Calculated properties

DFT (PBE) run on ZrMoP (P-62m), +1.6% (0001) biaxial strain, out-of-plane dimension fixed (remark: doubtful: it includes the strain energy of another functional's geometry) finished: strain energy per atom = -7.873 meV per atom
DFT (PBE) run on Ga2BAs2Sb (Cm) finished: formation energy from the elements = 0.0 eV atom⁻¹
DFT (PBEsol) run on Hg6SeS2Te3 (P31m), -2.25% (10-10) biaxial strain, out-of-plane dimension fixed finished: nearest-neighbor distance averaged over all atoms = 2.595 Å, shortest Te nearest-neighbour distance = 2.731 Å, longest Te–X distance (X = first-shell neighbor) = 2.780 Å
DFT (LDA) run on SbNbO4 (Cmmm), 8 GPa finished: V/N = 12 A^3/atom; vs experiment: SbNbO4 (Pna21) at ambient pressure: volume = 13.47 Å³/atom (diffraction)
vdW-DF-cx run on W2SSe3 (C2/m), (100) plane strained biaxially by +2% finished: computed smallest direct gap = 1.370 eV
PBE+D3(BJ) run on SiTeO4 (Cmmm), 10 GPa finished: computed smallest direct gap = 0.941 eV
DFT (PBE) run on ZrMo5N6 (C2/m) finished: V/N = 11 A^3/atom
DFT (LDA) run on rock-salt HfN (Fm-3m) finished: electronic DOS in a window of about ±0.2 eV centered on the Fermi energy = 0.292 states/eV per atom, avg. Fermi velocity v_F = 11.28 10⁵ m/s, isotropic shear modulus μ (Hill approximation) = 180.9 GPa, VRH-averaged elastic modulus E = 454.4 GPa, elastic tensor component C11 = 697.5 GPa, elastic tensor component C12 = 116.6 GPa; vs experiment: shear modulus = 202 GPa (cubic), Young's modulus = 420 GPa (ceramic, 298 K, 5% porosity), C11 = 679 GPa (rock salt), C12 = 119 GPa (rock salt)